DFT results

tetragonal BiOBr (P4/nmm) | G0W0@r2SCAN | theoretical G₀W₀ quasiparticle band gap: 3.57 eV; vs measured: band gap = 2.65 eV (powder, diffuse-reflectance absorption edge)